Calculated properties

BiAsSe3 [R3m], sheet, 2 layers by DFT-r2SCAN => ionization energy 5.70 eV
V2Mo2Al3 (0001) [R-3m], 12.3 Å thick film by DFT-r2SCAN => mean distance to the nearest neighbour 2.558 Å, distance between the film's outermost nuclei 11.27 Å, shortest distance between two atoms 2.439 Å
ZnIr2Sn2 (10-11) [P-3m1], 12.4 Å thick film by PET-MAD-S 1.6 (machine-learned potential) => surface energy 1.22 J/m2
Sr2ZnGa2 (010) [C2/m], 7.1 Å thick film by DFT-PBEsol => surface energy 0.82 J/m2
6H hexagonal perovskite Ba3SrTa2O9 by DFT-r2SCAN => theoretical widest gap near the Fermi level 4.639 eV, theoretical gap between filled and empty levels 4.639 eV
Sc4SiPS2 [I-4m2] by r²SCAN+rVV10 => density of states within about 0.2 eV of the Fermi level 0.231 states/eV per atom
LaAg2Al2 [I4/mmm], (100) surface, 4.5 Å film by HSE12s => theoretical band gap 0.00 eV
Ge15Si [P1], neutral V_Ge (site 11 of 15), Ge-rich environment, 32 atoms per supercell by PET-MAD-S 1.6 (machine-learned potential) => defect formation energy 2.54 eV
Pb5S2I6 [C2/m] by DFT-r2SCAN => theoretical band gap 2.10 eV; vs experiment: optical gap 2.0 eV (approximate value, reflection spectra)
Sc2ZrTaNi8Ga4 [Imm2] by DFT-HSE06 => energy of formation -0.56 eV/atom
BaSrIn (110) [F-43m], 14.4 Å thick film by DFT-r2SCAN => surface energy 0.45 J/m2
vacancy-ordered double perovskite Cs2TeBr6, Cl_Br, site fraction 1/24 by DFT-HSE06 => theoretical widest gap near the Fermi level 2.825 eV, theoretical gap between filled and empty levels 2.825 eV; vs experiment: undoped Cs2TeBr6 (Fm-3m): optical gap 2.2 eV (optical)